With PBE, we obtain for tetragonal SrTiO3 in I4/mcm a volume per atom of 12.2 Å3/atom. Experiment gives SrTiO3 (I4/mcm) a volume of 11.84 Å³/atom (diffraction). With WC, we obtain for ordered Zn0.25Cd0.75S in P-43m a volume per atom of 23.5 Å3/atom. Calculations on LiCoAl2 in Fm-3m with PBE yield a volume per atom of 12.6 Å3/atom. Calculations on ThGeSe in I4/mmm (under uniaxial strain of -1.2% in the [100] direction) with PET-OMat-S (machine-learned potential) yield a volume per atom of 24.2 Å3/atom. Calculations on CoNiO2 in R-3m (under uniaxial strain of +0.75% in the [0001] direction) with PBEsol yield a volume per atom of 8.8 Å3/atom. Calculations on Ca2Zn5O7 in R3m with rigid-ion Morse (force field) yield a volume per atom of 13.4 Å3/atom. Calculations on Co4GeSi3 in R3 (-2% uniaxial strain along [1-100]) with GFN1-xTB (tight binding) yield a volume per atom of 11.5 Å3/atom. With r2SCAN, we obtain for MgHgSeTe in R3m a volume per atom of 30.9 Å3/atom.